Computed values

With r2SCAN, we obtain for monoclinic K3 Na1 O6 Pb2 in C2/m an electron DOS effective mass of 0.41 m₀, an effective DOS Nc (T = 300 K) of 6.5e+18 per cm³, an energy difference between the first and second conduction bands of 2.38 eV, a hole effective mass of 7.3 m₀, a mh* (DOS) of 22 m₀ and a hole effective density of states (Nv) at 300 K of 2.7e+21 per cm³.
Calculations on hexagonal B2 Ca1 Ni3 in P6/mmm with r2SCAN yield a 3d-projected electron count per Ni site in the occupied bands of 8.8, an occupied Ni 3d band centre relative to EF of -2.71 eV, a 2p-projected electron count per B site in the occupied bands of 2.8 and an occupied B 2p band centre relative to EF of -4.10 eV.
Measurements on SbSBr (Pnma) find a band gap of 2.22 eV and an optical gap of 2.2 eV (approximate, light absorption). Calculations on orthorhombic antimony sulfobromide in Pnma with GW (G₀W₀@r²SCAN) yield a calculated smallest direct gap of 2.82 eV, a quasiparticle residue at the top of the valence band of 0.76, a Z factor at the conduction band edge of 0.79, a calculated band gap in the presence of spin-orbit coupling of 2.56 eV and a calculated direct band gap with SOC of 2.73 eV.
With r²SCAN shifted to the HSE06 gap, we obtain for MnGa2PoO8 in Cmmm a static refractive index n(0) of 2.50, an ε∞ of 6.24, a 589 nm refractive index of 2.76, a static electronic birefringence of 0.234, a birefringence at a wavelength of 589 nm of 0.238 and a direct optical absorption onset E_onset at 1 μm⁻¹ of 1.77 eV.
Calculations on tetragonal Cs1 Dy1 Te4 in P4/nbm with r²SCAN+rVV10 yield an in-plane electron effective mass m*ab of 0.42 m₀ and an effective electron mass in the c direction of 4.4 m₀.
Calculations on orthorhombic Cs1 O6 Te1 U1 in Imma with r2SCAN yield a Cs-site Vzz of 1.56 ×10²¹ V/m², an asymmetry parameter of the electric field gradient at Cs of 0.49, a Cs NQCC (absolute value) of 0.130 MHz, a Cs NQR frequency ν_NQR (highest line) of 0.027 MHz, a Te-site Vzz of 11.3 ×10²¹ V/m² and an asymmetry parameter of the electric field gradient at Te of 0.13.
With r²SCAN+rVV10, we obtain for orthorhombic As2 Pt1 Rb2 in Cmcm a mean atoms-in-molecules (AIM) charge on Rb of 0.76 e, a mean atoms-in-molecules (AIM) charge on Pt of -0.55 e and a mean atoms-in-molecules (AIM) charge on As of -0.49 e.
Calculations on monoclinic Ag1 S8 V4 in Pm with r²SCAN+rVV10 yield an elastic constant C46 of -2.9 GPa.
Calculations on orthorhombic Al1 Ba2 Mg1 in Cmcm with r2SCAN yield a mean atoms-in-molecules (AIM) charge on Ba of 0.95 e, a mean atoms-in-molecules (AIM) charge on Mg of 0.54 e and a mean atoms-in-molecules (AIM) charge on Al of -2.44 e.
Calculations on Yb4Ni13C4 in Cmmm with r2SCAN yield a calculated energy gap of 0.00 eV.
Calculations on C4H4CuIN2S in P-1 with r²SCAN+rVV10 shifted to the HSE06 gap yield a calculated optical absorption onset relative to Eg of 0.21 eV, a direct optical absorption onset E_onset at 10 μm⁻¹ of 2.68 eV, a coefficient of direct absorption for 589 nm light of 0.47 per μm and an ideal solar cell efficiency η (thickness L = 0.5 μm, direct absorption) of 18.7 %.
Calculations on cubic Al1 Ni1 Pt1 Sc1 in F-43m with r2SCAN yield a DOS at the Fermi level of 0.34 per eV per atom.